Computed values

compound  symmetry  functional  enthalpy of formation [eV per atom]  observed
Ba6PtAu2P  R3, No. 146  DFT-r2SCAN  -0.8  -
Na2(IO3)(OH)  Pmn21  DFT-r2SCAN  -1.1  -
Y5Sn3  P6_3/mcm, No. 193  DFT-r2SCAN  -0.9  formation enthalpy = -582.4 kJ/mol, or -0.7545 eV/atom (calorimetry)
KAg5Cl8  P-1, No. 2  r2SCAN+rVV10  -0.9  -
Mn2Am2O7  Fd-3m, No. 227  r2SCAN+U  -2.6  -
Y3Mn2Sb3O14  R-3m  r2SCAN+U  -2.6  -
Tl2CoNp3O12  C2/m, No. 12  DFT-r2SCAN  -2.3  -
Th2IrCl2  C2/m, No. 12  r2SCAN+rVV10  -1.8  -